DFT results

r2SCAN+rVV10 predicts that ammonium bromide phase IV has an atomic volume of 11 Å3/atom. In the lab, NH4Br (P-43m) shows a volume of 10.67 Å³/atom (diffraction).